ordered Mg₀.₅Zn₀.₅O (P4/mmm, No. 123), at a pressure of 10 GPa; DD-r²SCANH; calculated band-gap energy 4.92 eV [observed: Mg0.5Zn0.5O (alloy, P63mc): band gap 4.5 eV (film)]
ordered NaMg₀.₅Hg₀.₅F₃ (R3, No. 146); DD-PBE0; calculated band-gap energy 8.13 eV
AgPt₂Hf (I4/mmm, No. 139); HSE; calculated band-gap energy 0.00 eV
Nb₂HfC₃ (P3̄m1, No. 164); HISS+SOC; calculated band-gap energy 0.00 eV
ordered Mg₀.₇₅Zn₀.₂₅O (Pmmm, No. 47), -2% axial strain in the [010] direction; DD-RSH-CAM; calculated band-gap energy 6.73 eV
Zn₂Rb₂OSe₂ (C2/m, No. 12); HISS; calculated band-gap energy 3.49 eV
Al₄InBSb₆ (P3m1, No. 156); HSEsol+SOC (remark: doubtful: the k-points may have missed a band edge, or a crossing of bands); calculated band-gap energy 0.48 eV
ordered Mg₀.₄Cd₀.₆Se (Cm, No. 8); WC; calculated band-gap energy 1.15 eV
body-centered cubic barium, biaxially strained by +3% in the (001) plane; r²SCAN; calculated band-gap energy 0.00 eV [observed: unstrained Ba (bcc, Im-3m): band gap 0 eV (a metal, no gap)]
PtLaI (P3̄m1, No. 164), biaxially strained by +2.25% in the (0001) plane; HSE06+D3; calculated band-gap energy 1.20 eV
theta-alumina; LDA; calculated band-gap energy 4.75 eV [observed: band gap 7.4 eV (θ)]
ordered W₀.₅Mo₀.₅Te₁.₇₅Se₀.₂₅ (Pm, No. 6); HSE; calculated band-gap energy 1.18 eV
LiCu2VSe3S (Cm); DD-r²SCANH; calculated band-gap energy 2.17 eV
NbWVC₃ (Imm2, No. 44); r²SCAN; calculated band-gap energy 0.00 eV
PdPt₃ (I4/mmm, No. 139); rMS-RPBEl; calculated band-gap energy 0.00 eV
La₂STeH₂ (P3̄m1, No. 164); HSE; calculated band-gap energy 2.50 eV
GaInBP₃ (P6₃mc, No. 186), biaxially strained by -2% in the (0001) plane; sX-LDA; calculated band-gap energy 0.20 eV
silicon carbide (Pnnm, No. 58); LDA; calculated band-gap energy 0.22 eV [observed: SiC (4H, P63mc): band gap 3.3 eV (approximate)]
Si₃Se₄ (Pbam, No. 55), -0.8% axial strain in the [010] direction; HSE; calculated band-gap energy 0.00 eV
CsAgTe (P4/nmm); TPSSh; calculated band-gap energy 1.72 eV
Ta2NbRu6Pt3 (C2/m); TM; calculated band-gap energy 0.00 eV
Zn4STe3 (Pmm2); HSE; calculated band-gap energy 1.90 eV
Sc₄As₃S (Cmmm, No. 65), +2% biaxial strain parallel to (001), zero out-of-plane strain; GGA-PBEsol; calculated band-gap energy 0.00 eV
scandium(III) sulfide (C2/m, No. 12), -0.75% axial strain in the [010] direction; DD-r²SCANH; calculated band-gap energy 2.27 eV [observed: unstrained Sc2S3 (Fddd): band gap 2.8 eV]
Zn₃CuTe₄ (P4̄3m, No. 215), +2% biaxial strain parallel to (110), zero out-of-plane strain; r²SCAN; calculated band-gap energy 0.00 eV
RhNiMnSc (Pmmm, No. 47); optB86b-vdW; calculated band-gap energy 0.00 eV
Sn₂MgS₃ (P3̄m1, No. 164); TM; calculated band-gap energy 0.00 eV
ordered MgAs₀.₅P₃.₅ (P1, No. 1); GW (G0W0 from PBE); calculated band-gap energy 0.82 eV
TaPO₅ (P4/nmm, No. 129), at a pressure of 20 GPa; GGA-PBEsol; calculated band-gap energy 3.78 eV
NaRbS (P6̄m2, No. 187); GGA-PBEsol; calculated band-gap energy 1.81 eV
Ag2ZnGeS2Se2 (Fmm2); HSE12; calculated band-gap energy 1.42 eV
NiRu₂ (P3̄m1, No. 164), biaxially strained by +2.4% in the (0001) plane; LDA; calculated band-gap energy 0.00 eV